formula	space group	case	lab value	functional	remark	result
LaPd2Al3	P6/mmm	-	volume 18.51 Å³/atom (diffraction)	r2SCAN	-	V/N 18.6 Å³/atom
tetragonal CaThV2O8	I-4m2, tetragonal	-	-	HSE06	-	V/N 14.1 Å³/atom
Ca2Ti3O8	C2/m	-	-	r2SCAN	-	r2SCAN high-frequency relative permittivity 4.45
tetragonal VFe6Ge	P4/mmm, tetragonal	-	-	r2SCAN	-	ρ_calc 7.92 g cm⁻³; signed distance to the hull of all other phases (positive above) 48 meV/atom; cohesive energy 4.64 eV/atom; DOS at the Fermi level 0.78 per eV per atom
hexagonal Y2In	P63/mmc, hexagonal	-	-	r2SCAN+rVV10, for the best-conducting or the mean polarisation	above a zero of ε1 at 0.28 eV that is too damped to count	ħω_p of the lowest plasmon (most conductive polarisation or polarisation average) 12.76 eV
orthorhombic TiGeSi(010) surface	Cmcm, orthorhombic	-	-	r2SCAN	-	γ_surf 1.16 J/m^2
monoclinic RbO3	P21/c, monoclinic	-	-	r2SCAN	-	V/N 17.7 Å³/atom
rhombohedral KSmS2	R-3m, rhombohedral	-	-	the Bethe-Salpeter equation for an X-ray absorption spectrum (on r2SCAN's bands)	-	Bethe–Salpeter S 1s photoabsorption cross section at the lowest-energy peak 0.22 Mb
Pb2Sb2O7	Ima2	-	-	r2SCAN	-	r2SCAN high-frequency relative permittivity 4.97
rhombohedral HfZr3N4	R-3m, rhombohedral	-	-	the Boltzmann equation for a metal (on r2SCAN's electron-phonon coupling, with PBEsol's spin-orbit correction)	-	electron mean free path λ at room temperature (r2SCAN, with any SOC correction) 4.6 nm; ρ_ph(300 K) from r2SCAN with any SOC correction 17.46 μΩ cm; ρ(300 K) for 8 nm × 8 nm wire (r2SCAN, SOC-corrected where applicable) 25.6 μΩ cm; τ_Drude (300 K, r2SCAN, SOC-corrected where applicable) 4.4 fs; ρ_max/ρ_min over crystal directions 1.14; minimum eigenvalue of the electron-phonon resistivity tensor ρ_e-ph at room temperature 16.77 μΩ cm
trigonal CaMg2Bi2	P-3m1, trigonal	temperature: 300	thermal conductivity 2.9 W/(m K) (polycrystal, 302 K, less the electrons' part)	PBEsol	-	κ_lat,c (300 K, BTE, PBEsol) 4.15 W/(m·K)
LaY3Mn4Si4	P4mm	-	-	r2SCAN+DMFT at 600 K with a fixed double counting, paramagnetic, with an assumed rate for phonons	-	ρ(T = 600 K) calculated within DMFT 203 μΩ cm; S (DMFT, 600 K) -10.6 μV/K